r²SCAN run on HfNiBi (P6_3mc) finished: E_f = -0.18 eV atom⁻¹
HSE06 run on NaSbP2S6 (P2_1) finished: calculated energy band gap = 2.97 eV
r²SCAN run on MgWB4 (P6/mmm) finished: ρ = 7.70 g cm⁻³, energy above the lowest-energy combination of other phases = 46 meV atom⁻¹, E_coh = 6.00 eV atom⁻¹, N(E_F) = 0.13 per eV per atom
r²SCAN run on K7Nb6SbO21 (Cm), NSP calculation finished: ρ = 4.76 g cm⁻³, E_coh = 5.68 eV atom⁻¹
r²SCAN run on La3Th (R-3m) finished: volume per atom = 35.4 Å3/atom
r²SCAN run on NbBO4 (I41/a) finished: volume per atom = 8.2 Å3/atom [experiment: NbBO4 (I41/amd): volume 8.81 Å³/atom (diffraction)]
a calculation of effective masses (r2SCAN on HSE06's structure, without spin-orbit coupling) run on Zn2ScGaO5 (R3m) finished: hole effective mass in the lightest direction = 1.70 m0, m_h* along the heaviest direction = 24.43 m0, VB1–VB2 splitting at the VBM = 0.00 eV, minimum interband spacing to the next-higher band over near-edge electron states = 1.98 eV, minimum VB1–VB2 splitting over states near the VBM = 0.00 eV
r2SCAN+rVV10 run on Pb2SbCl (P63/mmc) finished: volume per atom = 31.4 Å3/atom
GGA-PBE run on MgAuAl (Pnma), wavelength: 300, thickness: 10 finished: smallest eigenvalue of the plasma frequency tensor = 5.39 eV
r²SCAN run on RbHClF (Cm) finished: B_0 = 12 GPa
r²SCAN run on Li2Ni12P7 (P-6) finished: average interband ε_2 from 800 to 2500 nm = 39.6, average 700–1350 nm optical absorption per particle volume for a small spherical nanoparticle in water = 6.2 μm² per μm³, average 400–700 nm optical absorption per particle volume for a small spherical nanoparticle in water = 20.3 μm² per μm³
r²SCAN run on tantalum monohydride (Cccm) finished: maximum phonon frequency ω_max at the Gamma point (no NAC) = 1515 cm⁻¹, frequency of the lowest-lying optical mode = 117 cm⁻¹, in-phase vibration frequency of H and its periodic replicas = 1351 cm⁻¹
GGA-PBEsol run on KCd2 (Fd-3m) finished: volume per atom = 28.3 Å3/atom
r²SCAN run on Sr2LaAlO5 (Ima2) finished: electronic part of the relative permittivity at the r²SCAN level = 3.71
r²SCAN run on Cu3PS4 (I-42m) (remark: without LO-TO splitting) finished: highest-frequency Γ mode without LO–TO splitting = 464 cm⁻¹ [experiment: Cu3PS4 (Pmn21): highest zone-centre phonon 539 cm⁻¹ (298 K, A' mode, IR and Raman)]
r2SCAN+rVV10 run on Rb2NaCuS2 (Ibam) finished: E_f = -1.02 eV atom⁻¹